rSCAN gives cubic FeCoPd2 (Fm-3m) a density of states within about 0.2 eV of the Fermi level of 1.645 states/eV per atom, a mean Fermi velocity of 2.081 10⁵ m/s, a spin polarisation near the Fermi level of -89.60 % and a largest spin moment on one atom of 3.307 μB. PET-OMat-S (machine-learned potential) gives monoclinic Mg4SSe2Te (Pm) a bulk modulus of 43 GPa. GGA-PBEsol predicts that orthorhombic In2GaP3 (Imm2) (+0.8% uniaxial strain along [010]) has a hole mass (harmonic mean over directions) of 0.145 m_e, an energy relative to the unstrained cell of 0.461 meV/atom and a uniaxial stress, positive in tension of 0.802 GPa. HSE predicts that orthorhombic InCrO3 (Pna2_1) (spins ferromagnetic) has a net moment of 0.6 μB/atom. PBEsol+D3(BJ) predicts that trigonal Zn2SSe (P3m1) (+1.5% uniaxial strain along [11-20]) has a volume of 20 Å³/atom. SCAN predicts that LiNbO3 (C2/m) (+1.6% uniaxial strain along [100]) (remark: doubtful) has a hole mass (harmonic mean over directions) of 1.554 m_e. HSE06@PBE gives monoclinic SnPtS4 (P2/m) a calculated smallest direct gap of 1.683 eV. HSE gives AlBNP (P3m1) a calculated smallest direct gap of 2.235 eV. DFT-LDA gives orthorhombic Ti2SeS (Pmm2) (+1.2% biaxial strain in the (010) plane) a longest distance from S to its first shell of neighbours of 2.474 Å and a strain normal to the (010) plane of -0.877 %. GGA-PBEsol predicts that rhombohedral Mg2Zn3S4Se (R3m) (+4.5% biaxial strain in the (0001) plane) has a lattice constant a of 4.087 Å, a lattice constant c of 46.27 Å, a density of 3.364 g/cm³, a mean distance to the nearest neighbour of 2.381 Å, a shortest distance from Mg to its first shell of neighbours of 2.454 Å and a longest distance from Mg to its first shell of neighbours of 2.590 Å. MACE-MPA-0 (machine-learned potential) predicts that HfZr4Se10 (R-3m) has a volume of 22 Å³/atom. GGA-PBEsol predicts that tetragonal Ba2ZrPbO6 (P4/mmm) (remark: doubtful) has a hole mass (harmonic mean over directions) of 0.843 m_e. DFT-LDA gives rhombohedral SnBi2S6 (R3) a density of states within about 0.2 eV of the Fermi level of 0.466 states/eV per atom. vdW-DF-cx predicts that orthorhombic HfGeSi2O8 (Imm2) (at 20 GPa) has a hole mass (harmonic mean over directions) of 1.458 m_e. GGA-PBE gives tetragonal WMoO6 (P4mm) an energy of formation of -2.0 eV/atom. DFT-LDA predicts that ZnGa2SiO6 (I4/m) has a mean electron mass of 0.35 m_e. PBE+SOC gives a 2D form of NbS2 a density of states within about 0.2 eV of the Fermi level of 0.846 states/eV per atom. r2SCAN+D3(BJ) predicts that monoclinic SiBr3 (C2/m) (+2.25% shear strain between [100] and [010]) (remark: without LO-TO splitting) has a top optical phonon of 554 cm-1. PET-OMat-S (machine-learned potential) predicts that KLaSn2O6 (Amm2) (-2% biaxial strain in the (010) plane) has an energy relative to the unstrained cell of 10.26 meV/atom and a mean in-plane stress, positive in tension of -6.119 GPa. GGA-PBE gives rhombohedral K2CdSe2O6 (R-3m) (-0.5% biaxial strain in the (0001) plane) a volume of 17 Å³/atom. Experimentally, unstrained K2CdSe2O6 (R-3m) has a volume of 16.14 Å³/atom (298 K, diffraction). GGA-PBE predicts that orthorhombic Ag3Cu3Sn2 (Amm2) (-1% biaxial strain in the (010) plane) (remark: doubtful) has an energy relative to the unstrained cell of 0.930 meV/atom. MACE-MPA-0 (machine-learned potential) predicts that NbWMo (P3m1) has a volume of 17 Å³/atom. HSE06@PBE predicts that monoclinic MgCdW2O8 (P2) (+1.2% uniaxial strain along [001]) has a calculated band gap of 4.9 eV. GGA-PBE gives tetragonal LuAlN2 (I4_1/amd) (on the lattice of YAlN2) a mean distance to the nearest neighbour of 2.064 Å and a mean distance from the Lu site to its 6 nearest neighbours of 2.352 Å. r²SCAN gives orthorhombic MoCrO6 (Amm2) (+1.5% biaxial strain in the (001) plane) a lattice constant a of 6.948 Å, a lattice constant b of 5.875 Å, a lattice constant c of 5.618 Å, a density of 3.533 g/cm³, a mean distance to the nearest neighbour of 1.690 Å and a shortest distance from Cr to its first shell of neighbours of 1.593 Å. HSE06@PBE predicts that a 2D form of SnBrI (remark: doubtful) has an electron affinity of 3.8 eV. HSE06@PBE gives monoclinic GeSi2O6 (C2) a calculated band gap of 6.7 eV. PET-MAD-S 1.6 (machine-learned potential) predicts that Mg5Se4Te (I-4m2) (remark: without LO-TO splitting) has a top optical phonon of 326 cm-1. GGA-PBE gives hexagonal MoPdGe (P-62m) (-3% biaxial strain in the (10-10) plane) a density of states within about 0.2 eV of the Fermi level of 0.852 states/eV per atom, an energy relative to the unstrained cell of 23.98 meV/atom and a mean in-plane stress, positive in tension of -8.483 GPa. MACE-MPA-0 (machine-learned potential) predicts that orthorhombic In2GaSb2As (Imm2) has a lowest optical phonon at the zone centre (negative if imaginary) of 46.24 cm⁻¹. HSEsol predicts that trigonal YInGa2O6 (P-3m1) (on the lattice of ScInGa2O6) has a calculated smallest direct gap of 4.255 eV. GFN1-xTB (tight binding) predicts that trigonal InGaP2 (P3m1) (-4.5% biaxial strain in the (0001) plane) has an energy relative to the unstrained cell of 45.68 meV/atom and a mean in-plane stress, positive in tension of -7.118 GPa.